We ran PET-MAD-S 1.6 (machine-learned potential) on Cd1 S3 Se2 Zn4 [R3m] and found that its formation enthalpy is -0.9 eV/atom.
We ran DFT (PBEsol) on Cs1 Ge2 Li1 [Imm2] and found that its formation enthalpy is 0.2 eV/atom.
We ran DFT (PBE) on Ge1 Si1 Ta1 Ti1 [Pm] (remark: doubtful: it includes the strain energy of another functional's geometry) and found that its formation enthalpy is -0.4 eV/atom.
When La2 Ni1 Si1 Te6 [P4/mmm] is calculated with PET-OMat-S (machine-learned potential), the formation enthalpy is -0.5 eV/atom.
We ran DFT (PBE) on Co1 Cu3 [R3̄m] and found that its formation enthalpy is 0.1 eV/atom.
When As2 Ga4 N1 P1 [Pmm2] is calculated with DFT-LDA (remark: doubtful: it includes the strain energy of another functional's geometry), the formation enthalpy is 0.2 eV/atom.
We ran r2SCAN meta-GGA on Si8 Ti3 W1 [Cm] and found that its formation enthalpy is -0.4 eV/atom.
When C3 Ge1 Ru4 [R3m] is calculated with DFT (PBEsol), the formation enthalpy is 0.5 eV/atom.
When Nb1 P2 [C2/m] is calculated with DFT (PBE), the formation enthalpy is -0.7 eV/atom.
We ran DFT (PBEsol) on In2Al3As2Sb3 [Cm] and found that its formation enthalpy is -0.2 eV/atom.
When Ga1 In2 P2 Sb1 [P3m1] is calculated with r2SCAN+rVV10 (remark: doubtful: it includes the strain energy of another functional's geometry), the formation enthalpy is -0.2 eV/atom.
As measured, Si3N4 (P63) has a formation enthalpy of -828 kJ/mol (powder, 298.15 K, fluorine combustion calorimetry). When willemite-II Si₃N₄ is calculated with SevenNet-0 (machine-learned potential), the formation enthalpy is -1.1 eV/atom.
When O8 Ti3 Zr1 [Immm] is calculated with SevenNet-0 (machine-learned potential), the formation enthalpy is -3.1 eV/atom.
We ran PET-OMat-S (machine-learned potential) on Al1 Co1 Pt1 [P3m1] and found that its formation enthalpy is -0.3 eV/atom.
When Fe1 La2 O6 Sc1 [P4/mmm] is calculated with r2SCAN meta-GGA (remark: doubtful: it includes the strain energy of another functional's geometry), the formation enthalpy is -3.2 eV/atom.
When Lu5 Ni1 Pb3 [P6₃/mcm] is calculated with DFT (PBE), the formation enthalpy is -0.5 eV/atom.
We ran DFT (PBE) on Ga3 In1 Sb4 [Pmm2] and found that its formation enthalpy is -0.1 eV/atom.
When Al3N2As [Imm2] is calculated with DFT (PBE) (remark: doubtful: it includes the strain energy of another functional's geometry), the formation enthalpy is -0.8 eV/atom.
When Li1 Na1 Nb1 O6 Ta1 [R3] is calculated with SevenNet-0 (machine-learned potential), the formation enthalpy is -2.6 eV/atom.
We ran SevenNet-l3i5 (machine-learned potential) on Al1 Ga3 O6 [R3] and found that its formation enthalpy is -2.1 eV/atom.
When C1 N2 Nb1 Zr2 [Pm] is calculated with DFT (PBEsol), the formation enthalpy is -1.1 eV/atom.
When C2 Ni3 Ru3 Sc2 [P4̄m2] is calculated with DFT (PBE), the formation enthalpy is -0.3 eV/atom.
We ran DFT (PBE) on Mn6 Ni5 Pt1 [P2/m] and found that its formation enthalpy is -0.1 eV/atom.
In the lab, HfN (Fm-3m) shows a formation enthalpy of -373.6 kJ/mol (298.15 K). We ran DFT (PBE) on B1 HfN (remark: doubtful: it includes the strain energy of another functional's geometry) and found that its formation enthalpy is -1.7 eV/atom.
We ran DFT (PBEsol) on Ag2 Au1 In1 Pd1 [R3m] and found that its formation enthalpy is -0.1 eV/atom.
We ran rVV10 on AlB2N2P [Amm2] and found that its formation enthalpy is -0.5 eV/atom.
When Hf1 S2 Se2 W1 [P6̄m2] is calculated with r2SCAN meta-GGA (remark: doubtful: it includes the strain energy of another functional's geometry), the formation enthalpy is -1.0 eV/atom.
When O4 Si1 Ti1 [Cmmm] is calculated with r2SCAN meta-GGA, the formation enthalpy is -3.0 eV/atom.
When Ge1 Ru1 [P6₃/mmc] (initialized in the wurtzite phase) is calculated with DFT (PBE) (remark: doubtful: it includes the strain energy of another functional's geometry), the formation enthalpy is 0.3 eV/atom.
We ran DFT (PBE) on Ni1 Si1 Ti1 [P6̄2m] (remark: doubtful: it includes the strain energy of another functional's geometry) and found that its formation enthalpy is -0.8 eV/atom.
When Co1 Fe2 Mn1 [P3m1] is calculated with SCAN (remark: doubtful: it includes the strain energy of another functional's geometry), the formation enthalpy is 0.4 eV/atom.
We ran revPBE on PdAgSn8 [C222] and found that its formation enthalpy is -0.1 eV/atom.